At the HSE06@PBE level, a two-dimensional structure of IrBr3 (C2/m) (1 layer thick) shows a VBM depth below vacuum of 6.59 eV.
According to PBEsol, the (110) surface of zinc-blende CdS (F-43m) (10.4 Å film) has a VBM depth below vacuum of 5.95 eV. As measured, CdS (phase not stated) has an ionisation energy of 6.7 eV (single crystal, (110) face, 1x1 surface).
According to PBE, a Cs2SnI6 double perovskite(111) slab (20.0 Å thick film) has a VBM depth below vacuum of 5.56 eV. When Cs2SnI6 (Fm-3m) is measured, the ionisation energy is 5.94 eV (powder, 300 K, UPS).
At the PBEsol level, an InAlO3(11-20) slab (R3c) (5.2 Å thick film) shows a VBM depth below vacuum of 6.46 eV.
According to LDA, a ZnSiN2(11-20) slab (R3m) (7.6 Å thick film) has a VBM depth below vacuum of 5.75 eV.
According to PBE, the (0001) surface of α-quartz SiO2 (P3121) (7.3 Å film) has a VBM depth below vacuum of 8.48 eV. In the lab, SiO2 (amorphous) shows an ionisation energy of 9.4 eV.
According to optB88-vdW, the (110) surface of Ta2O5 (Cmmm) (11.1 Å film) has a VBM depth below vacuum of 6.73 eV.
According to RPBE, a matlockite-type BaFI(100) slab (13.8 Å thick film) has a VBM depth below vacuum of 5.07 eV.
According to MS2, a two-dimensional structure of SnPtS4 (C2/m) (3-layer stack) has a VBM depth below vacuum of 6.24 eV.
At the HSE06 level, a (111)-oriented surface of cubic diamond (C) (H-passivated thin film, t = 6.2 Å) shows a VBM depth below vacuum of 4.47 eV.
According to revPBE, the (110) surface of zinc-blende SiGe (F-43m) (7.9 Å film, hydrogen-capped) has a VBM depth below vacuum of 4.54 eV.
At the PBE level, a thin (001)-oriented layer of GeO2 (about 9 Å thick, with sulfur in place of the outermost oxygen) shows a VBM depth below vacuum of 6.94 eV.